Simulation summary

InSb2Se4 (space group Cm, no. 8), R3m order | RPA@r²SCAN (remark: doubtful: it includes the strain energy of another functional's geometry) | energy relative to the C2/m order with 40% unlike pairs: 14.77 meV/atom
C4H8I4Sn (space group P-421c), +1% biaxial strain in the (110) plane | DD-r²SCANH | calculated smallest direct gap: 5.645 eV
mercury dichloride (space group Pnma, no. 62), +1.5% biaxial strain in the (100) plane | HSE06+D3 | strain normal to the (100) plane: -0.741 %
scandium monophosphide (space group P-6m2, no. 187), +3% uniaxial strain along [11-20] | rSCAN | calculated band gap: 0.0 eV; vs experimental value: unstrained ScP (Fm-3m): band gap 1.1 eV
niobium(III) nitride (space group Fm-3m, no. 225) | HSE06 hybrid DFT | Poisson's ratio (Hill average): 0.316 | longitudinal speed of sound in a polycrystal: 7.987 km/s | transverse speed of sound in a polycrystal: 4.141 km/s | elastic Debye temperature: 630.1 K; vs experimental value: Poisson's ratio 0.26 (sound velocity), Debye temperature 363 K (calorimetric, heat capacity); NbN (hexagonal epsilon-NbN, P63/mmc): longitudinal speed of sound 8.77 km/s (ceramic, 300 K, ultrasonic interferometry), transverse speed of sound 4.91 km/s (ceramic, 300 K, ultrasonic interferometry)
ZnZrMg (space group P4/nmm, no. 129), +1.5% shear strain between [100] and [001] | r2SCAN meta-GGA | density of states within about 0.2 eV of the Fermi level: 0.523 states/eV per atom | energy relative to the unstrained cell: 0.878 meV/atom | shear stress: 0.939 GPa
Ti3Ta2AlC2 (space group P3m1), on the lattice of Zr3Ta2AlC2 | HSE06 hybrid DFT | net magnetic moment: 0.1 μB/atom
Rh2FeS4 (space group P-1, no. 2), +1% uniaxial strain along [001] | HSE06 hybrid DFT | net magnetic moment: 0.0 μB/atom
Lu3Ru2Al (space group P4/mmm) | r2SCAN meta-GGA | formation energy: -0.5 eV/atom
CrNbW6Ta2 (space group Amm2, no. 38) | MACE-MPA-0 (machine-learned potential) | bulk modulus: 316 GPa
Ga3BP4 (space group I-42m, no. 121), Fmm2 order | HSE06 hybrid DFT | calculated band gap: 1.9 eV
C6Br6 (space group P21/c) | N12 | hole mass (harmonic mean over directions): 2.512 m_e
Ni3Co (space group I4/mmm, no. 139) | DFT (PBEsol) | elastic constant C33: 331.2 GPa | elastic constant C44: 163.3 GPa | Poisson's ratio (Hill average): 0.284 | longitudinal speed of sound in a polycrystal: 6.453 km/s | transverse speed of sound in a polycrystal: 3.543 km/s | elastic Debye temperature: 538.9 K
Cd5Zn2Hf4 (space group P2/m, no. 10) | DFT (PBEsol) | volume: 19 Å³/atom
Pt2CoMgB (space group P4/mmm, no. 123) | r2SCAN meta-GGA | density: 12.16 g/cm³ | mean distance to the nearest neighbour: 2.162 Å | lattice constant a: 4.158 Å | lattice constant c: 3.826 Å | mean distance from the Pt site to its 2 nearest neighbours: 2.079 Å
SrTe3 (space group P-421m), at 1 GPa | r2SCAN meta-GGA | calculated smallest direct gap: 1.145 eV